compound  symmetry  lab value  functional  remark  result
CaCd2C3N6  C2/m  -  PBEsol  -  average high-frequency dielectric constant 4.181; directionally averaged long-wavelength refractive index 2.045
orthorhombic Sc$_2$InGaN$_4$  Pmm2  -  PBEsol  -  average high-frequency dielectric constant 9.299; directionally averaged long-wavelength refractive index 3.049
InAlN2  P3m1  -  r2SCAN  -  average high-frequency dielectric constant 5.612; directionally averaged long-wavelength refractive index 2.369
cubic zinc telluride  -  electronic permittivity = 7.28  r2SCAN  -  average high-frequency dielectric constant 7.847
cubic K2SnCl6  Fm-3m  refractive index = 1.6574 (I1_1 type, at 589 nm)  PBEsol  -  average high-frequency dielectric constant 2.970; directionally averaged long-wavelength refractive index 1.724; birefringence n$_∥$ − n$_⊥$ relative to the optic axis 0.000
rhombohedral Al$_2$PAs  R3m  -  AM05  -  average high-frequency dielectric constant 8.786; directionally averaged long-wavelength refractive index 2.964; birefringence n$_∥$ − n$_⊥$ relative to the optic axis -0.002
monoclinic Ga$_3$As$_2$PO$_{12}$  C2  -  PBEsol  -  average high-frequency dielectric constant 3.018; directionally averaged long-wavelength refractive index 1.737
monoclinic AlGa$_3$O$_6$  Pm  -  PBEsol  -  average high-frequency dielectric constant 4.071; directionally averaged long-wavelength refractive index 2.018
monoclinic In$_2$GaAl$_3$P$_3$As$_3$  Cm  -  PBEsol  doubtful  average high-frequency dielectric constant 10.46; directionally averaged long-wavelength refractive index 3.235
tetragonal thallium monosulfide  I4/mcm  -  PBEsol  doubtful  average high-frequency dielectric constant 10.12; directionally averaged long-wavelength refractive index 3.181
LaYScAlO6  R3  -  PBE  -  average high-frequency dielectric constant 4.644; directionally averaged long-wavelength refractive index 2.155; birefringence n$_∥$ − n$_⊥$ relative to the optic axis -0.097
berlinite-type gallium phosphate  -  electronic permittivity = 2.57 (optical), refractive index = 1.603 (quartz type, at 589 nm)  PBEsol  -  average high-frequency dielectric constant 2.730; directionally averaged long-wavelength refractive index 1.652; birefringence n$_∥$ − n$_⊥$ relative to the optic axis 0.020
HfSiC2  P63mc  -  PBEsol  doubtful  average high-frequency dielectric constant 12.78
monoclinic zinc germanium nitride (ZnGeN$_2$)  P2$_1$/c  ZnGeN2 (alloy, P63mc): refractive index = 2.35 (film, at 632.8 nm, rutile prism coupling)  r2SCAN  -  average high-frequency dielectric constant 5.364; directionally averaged long-wavelength refractive index 2.316
monoclinic cadmium metastannate (CdSnO$_3$)  C2/m  -  PBE  doubtful  average high-frequency dielectric constant 5.123; directionally averaged long-wavelength refractive index 2.263
tetragonal TiSi$_3$O$_8$  P-4  -  PBEsol  -  average high-frequency dielectric constant 2.434; directionally averaged long-wavelength refractive index 1.560; birefringence n$_∥$ − n$_⊥$ relative to the optic axis 0.013
trigonal BaTaSbO$_6$  P312  -  PBE  -  average high-frequency dielectric constant 3.788; directionally averaged long-wavelength refractive index 1.946; birefringence n$_∥$ − n$_⊥$ relative to the optic axis -0.247
monoclinic Bi$_4$O$_4$I$_3$Br  Pm  -  r2SCAN  -  average high-frequency dielectric constant 6.496; directionally averaged long-wavelength refractive index 2.549
orthorhombic Ga$_3$PN$_2$  Cmc2$_1$  -  r2SCAN  -  average high-frequency dielectric constant 7.422; directionally averaged long-wavelength refractive index 2.724
cubic BaSrZr$_2$O$_6$  Fm-3m  -  PBE  -  average high-frequency dielectric constant 4.731; directionally averaged long-wavelength refractive index 2.175; birefringence n$_∥$ − n$_⊥$ relative to the optic axis 0.000
Al$_2$MgO$_4$ spinel  -  electronic permittivity = 2.95 (square of refractive index, labelled sodium D line), refractive index = 1.72 (cubic spinel, ceramic)  PBE  -  average high-frequency dielectric constant 3.069; directionally averaged long-wavelength refractive index 1.752; birefringence n$_∥$ − n$_⊥$ relative to the optic axis 0.000
Ga2PAs  Cm  -  PBEsol  doubtful  average high-frequency dielectric constant 12.03; directionally averaged long-wavelength refractive index 3.469
orthorhombic Al$_2$In$_2$P$_2$AsSb  Pmm2  -  PBEsol  doubtful  average high-frequency dielectric constant 11.56; directionally averaged long-wavelength refractive index 3.400
cubic Cs$_3$RbH$_4$  Pm-3m  -  PBEsol  -  average high-frequency dielectric constant 3.212